Computed values

According to GW (G0W0@HSE06), C3H5NTe2 [P-1, triclinic] has a computed band gap of 4.02 eV. According to GGA-PBEsol, MoNbB [Cmcm, orthorhombic] has a computed band gap of 0.00 eV. At the AM05 level, SnY4SbS2 [P2/m, monoclinic] shows a computed band gap of 0.00 eV. At the B3LYP level, delafossite CuGaO2 [R-3m] (+3.38% shear strain between [1-100] and [0001]) shows a computed band gap of 2.85 eV. Experiment gives unstrained CuGaO2 (R-3m) a band gap of 2.55 eV (powder, optical absorption). According to PBEsol0, AgSeO2F [P2_1/m, monoclinic] has a computed band gap of 4.26 eV. According to HSE, Au2GaPb2 [Cmc21] has a computed band gap of 0.00 eV. According to GGA-PBEsol, GaAlTa6P [P-6, hexagonal] has a computed band gap of 0.00 eV. At the r²SCAN level, HfWV2Si4 [Pmm2] shows a computed band gap of 0.00 eV. According to HSE, YLa7O12 [Pm, monoclinic] (under biaxial strain of -1.6% in the (001) plane) has a computed band gap of 3.67 eV. According to r²SCAN+SOC, Mo4Ti5 [P-3m1, trigonal] ((10-10) biaxial strain, ε_∥ = +2.4%, ε_⊥ = 0) has a computed band gap of 0.00 eV. According to HSE, Sn2Na2O5 [C2/m, monoclinic] has a computed band gap of 2.74 eV. At the HSE level, GaCuNi2 [P4/mmm, tetragonal] shows a computed band gap of 0.00 eV. According to HSE06+D3(BJ), Zr2I5Cl [Amm2, orthorhombic] (remark: doubtful: this method may have relaxed the cell to another structure than the given one) has a computed band gap of 0.51 eV. At the GW (G0W0@PBEsol) level, NbRb3O8 [I-42m, tetragonal] (using the K3NbO8 cell parameters) shows a computed band gap of 5.66 eV. At the HSE06@PBE level, GeBi2Sb2Te7 [P-3m1, trigonal] (ε_[11-20] = -2.25%, uniaxial) shows a computed band gap of 0.43 eV. At the GGA-PBEsol level, Co5Al4Pb [P4/mmm] shows a computed band gap of 0.00 eV. According to LDA, C8H12 [C2/c] (at 6 GPa) has a computed band gap of 5.66 eV. At the revTPSS level, L12 SnPt3 [Pm-3m, cubic] shows a computed band gap of 0.00 eV. According to mBEEF, Co6TiSi5 [Cmmm, orthorhombic] (P = 6 GPa) has a computed band gap of 0.00 eV. At the HSE level, KLaF4 [P4/mmm, tetragonal] (using the LaAgF4 cell parameters) shows a computed band gap of 9.29 eV. At the HSE06+D3(BJ) level, Hf5Se9Te [P3m1, trigonal] (under biaxial strain of +2% in the (0001) plane) shows a computed band gap of 0.31 eV. At the r²SCAN level, V6Pb2O [P-3m1] shows a computed band gap of 0.00 eV. According to SOGGA, BiPtTlO6 [P312, trigonal] (under biaxial strain of -0.8% in the (10-10) plane) has a computed band gap of 0.00 eV. At the GGA-PBEsol level, InIrPdCa2 [Pmmn, orthorhombic] (Pmmn ordering, 0% unlike pairs) shows a computed band gap of 0.00 eV. At the optPBE-vdW level, GaAlPt2NiTi [Amm2, orthorhombic] shows a computed band gap of 0.00 eV. According to HSE, Zn3La5 [P6_3/mcm, hexagonal] has a computed band gap of 0.00 eV. At the HSE level, Hg2Au2Pb3Sb4 [P-3m1, trigonal] (using the Ca3Au2Hg2Sb4 cell parameters) shows a computed band gap of 0.00 eV. At the GGA-PBEsol level, pyrite-type lead dioxide [Pa-3, cubic] shows a computed band gap of 0.00 eV. As measured, PbO2 (β, P42/mnm) has an optical gap of 1.7 eV. At the HSE level, In3Ga2As2Sb3 [Cm] (on the lattice of In3Al2As2Sb3) shows a computed band gap of 0.17 eV. At the GW (G0W0@HSE06) level, YScRh2Te2 [P-4m2] shows a computed band gap of 0.78 eV. At the WC level, Ni3CoCaO8 [R-3m, rhombohedral] shows a computed band gap of 0.00 eV. According to HISS, Ca2Ni4AgSb3 [P-4m2] has a computed band gap of 0.00 eV.